{"formula": "hexagonal Hg3AsS4Cl", "sg": "P63mc, hexagonal", "case": "I dopant on a Cl site (I_Cl), 1 in every 4 substituted", "xc": "DD-RSH-CAM", "calculated widest gap near the Fermi level [eV]": 2.941, "calculated gap between filled and empty levels [eV]": 2.941, "experiment": "undoped Hg3AsS4Cl (P63mc): band gap = 2.41 eV (optical absorption)"}
{"formula": "SrPdP", "sg": "P63/mmc", "case": "(11-20) surface, 10.2 Å film", "xc": "PET-MAD-S 1.6 (machine-learned potential)", "surface energy [J/m²]": 1.10}
{"formula": "tetragonal Li4SSe", "sg": "P4/mmm, tetragonal", "case": "(101)-oriented surface, 16.7 Å thick film", "xc": "DFT (r2SCAN)", "surface energy [J/m²]": 0.36}
{"formula": "2H-silver aluminum oxide", "case": "Re dopant on an Al site (Re_Al), 1 in every 8 substituted", "xc": "r2SCAN+D3(BJ)", "remark": "doubtful: the moment doesn't fit the electron count, so bands are partly filled on this k-mesh", "net spin moment of the cell [μB]": 2.796, "largest spin moment on one atom [μB]": 1.616}
{"formula": "AlB2-type uranium diboride", "xc": "PBEsol+U", "density of states within about 0.4 eV of the Fermi level [states/eV per atom]": 0.800}
{"formula": "monoclinic SnMoS3Se", "sg": "C2/m, monoclinic", "case": "two-dimensional structure, 2 layers thick", "xc": "rVV10", "density of states within about 0.2 eV of the Fermi level [states/eV per atom]": 0.445}
{"formula": "monoclinic Ti2IrGe2", "sg": "C2/m, monoclinic", "case": "Sb dopant on a Ge site (Sb_Ge) (4-fold site), 1 in every 12 substituted", "xc": "DFT (r2SCAN)", "lattice constant a [Å]": 9.670, "lattice constant b [Å]": 3.930, "lattice constant c [Å]": 9.522, "mean distance from the doped site to its 4 nearest neighbours [Å]": 2.584, "change in volume per atom [%]": 1.720}
{"formula": "beta-niobium subcarbide", "sg": "P-31m, trigonal", "case": "Ti dopant on a Nb site (Ti_Nb), 1 in every 18 substituted", "xc": "MS1", "density of states within about 0.4 eV of the Fermi level [states/eV per atom]": 0.499}
{"formula": "τ-manganese aluminum", "xc": "PBEsol+DMFT", "largest lasting moment of a d shell in the paramagnet [μB]": 2.508, "largest instantaneous moment of a d shell [μB]": 2.928}
{"formula": "In3Ga3As2Sb4", "sg": "C222", "xc": "DFT (r2SCAN)", "formation energy [eV per atom]": 0.03}
{"formula": "monoclinic Al4Co", "sg": "C2/m, monoclinic", "xc": "DFT (PBEsol)", "volume [Å³ per atom]": 14.6}
{"formula": "hexagonal MgGa2", "sg": "P63/mmc, hexagonal", "case": "(0001)-oriented surface, 6.8 Å thick film", "xc": "HISS", "calculated band gap [eV]": 0.00}
{"formula": "monoclinic MgZn4Se4Te", "sg": "Cm, monoclinic", "xc": "hybrid DFT (HSE06)", "shortest distance between two atoms [Å]": 2.461}
{"formula": "orthorhombic GdYSc2O6", "sg": "Pmn21, orthorhombic", "xc": "DFT (PBEsol)", "density [g/cm³]": 5.893, "mean distance to the nearest neighbour [Å]": 2.110, "lattice constant a [Å]": 7.884, "lattice constant b [Å]": 5.700, "lattice constant c [Å]": 5.418, "mean distance from Gd to its 8 nearest neighbours [Å]": 2.494}
{"formula": "monoclinic Pd3Zn2O8", "sg": "C2/m, monoclinic", "case": "(110)-oriented surface, 10.0 Å thick film", "xc": "DFT (PBEsol)", "remark": "doubtful: the gap is so narrow that the bands may be crossed or inverted", "calculated smallest direct gap [eV]": 0.240}
{"formula": "RuRhCoAl", "sg": "P3m1", "case": "(11-20) surface, 4.1 Å film", "xc": "DFT (LDA)", "density of states within about 0.2 eV of the Fermi level [states/eV per atom]": 1.618, "spin polarisation near the Fermi level [%]": -23.85, "largest spin moment on one atom [μB]": 1.844}
{"formula": "Mo2V2S5Se3", "sg": "Pm", "case": "Sb substituting for V (next to 1 S and 5 Se), 1 in 4", "xc": "rVV10", "density of states within about 0.4 eV of the Fermi level [states/eV per atom]": 0.542, "spin polarisation near the Fermi level [%]": 4.03, "largest spin moment on one atom [μB]": 0.496}
{"formula": "In2Ga3Al3N8", "sg": "R3m", "xc": "DFT (PBEsol)", "bulk modulus [GPa]": 226}
{"formula": "tetragonal Mg5Pt3", "sg": "I4/mcm, tetragonal", "case": "(101)-oriented surface, 4.7 Å thick film", "xc": "r2SCAN+SOC", "calculated band gap [eV]": 0.00}
{"formula": "trigonal ScAl5N6", "sg": "P3m1, trigonal", "case": "neutral Al vacancy defect (Vac_Al) (site 4 of 5), 48 atoms per supercell", "xc": "DFT (r2SCAN)", "net spin moment of the cell [μB]": 3, "largest spin moment on one atom [μB]": 0.612}
{"formula": "trigonal Ru11Rh3", "sg": "P3m1, trigonal", "xc": "rev-vdW-DF2", "density of states within about 0.4 eV of the Fermi level [states/eV per atom]": 0.958}
{"formula": "LaYNi2Ge4", "sg": "Amm2", "case": "(110) surface, 4.4 Å film", "xc": "DFT (PBEsol)", "density of states within about 0.2 eV of the Fermi level [states/eV per atom]": 0.635}
{"formula": "cubic Ni6Zn2C", "sg": "Fm-3m, cubic", "case": "Ag dopant on a Zn site (Ag_Zn), 1 in every 8 substituted", "xc": "hybrid DFT (HSE06)", "remark": "doubtful", "density of states within about 0.4 eV of the Fermi level [states/eV per atom]": 0.202}
{"formula": "CeH2P2O6", "case": "Ta dopant on a Ce site (Ta_Ce) in a sheet, 1 in every 4 substituted", "xc": "DFT (r2SCAN)", "substitution energy [eV]": 0.72}
{"formula": "monoclinic KAuBr3", "sg": "C2/m, monoclinic", "case": "(100)-oriented surface, 5.4 Å thick film", "xc": "DFT (r2SCAN)", "ionization energy [eV]": 5.68}
{"formula": "Pt2Si", "sg": "I4/mmm", "xc": "rev-vdW-DF2", "density of states within about 0.4 eV of the Fermi level [states/eV per atom]": 0.274}
{"formula": "monoclinic ZnWO4 (zinc tungstate)", "sg": "P21/c, monoclinic", "case": "(001)-oriented surface, 5.1 Å thick film", "xc": "r2SCAN+rVV10", "electron affinity [eV]": 4.45}
{"formula": "Zr2Ti2CN3", "sg": "R3m", "xc": "WC", "remark": "doubtful: it includes the strain energy of another functional's geometry", "formation energy [eV per atom]": -1.84}
{"formula": "tetragonal BaIrSnGe", "sg": "P4/nmm, tetragonal", "case": "(100)-oriented surface, 6.3 Å thick film", "xc": "DFT (LDA)", "remark": "doubtful", "density of states within about 0.2 eV of the Fermi level [states/eV per atom]": 0.466}
{"formula": "tetragonal BaCu2P2", "sg": "P4/nmm, tetragonal", "xc": "PBEsol+D3(BJ)", "density of states within about 0.2 eV of the Fermi level [states/eV per atom]": 0.388}
{"formula": "monoclinic Ge2SSe3", "sg": "Cm, monoclinic", "xc": "SevenNet-l3i5+D3(BJ) (machine-learned potential)", "remark": "doubtful: it relaxed to a cell whose proportions differ from the given one's by over 8%", "bulk modulus [GPa]": 15}
{"formula": "rhombohedral InGa3N2As2", "sg": "R3m, rhombohedral", "case": "(11-20)-oriented surface, 7.2 Å thick film", "xc": "HSE12s+SOC", "calculated band gap [eV]": 1.05}